Calculated properties

| Crystal | Symmetry | Method | Calculated min. direct gap [eV] | measured |
|---|---|---|---|---|
| rock-salt CdS | Fm-3m | GW (G₀W₀@PBE) | 2.522 | CdS (P63mc): band gap 2.4 eV (bulk) |
| boron nitride | P-6m2 | GW (G₀W₀@LDA) | 5.926 | BN (hexagonal (layered), P63/mmc): smallest direct gap 6.42 eV (film, 300 K, photocurrent excitation spectroscopy) |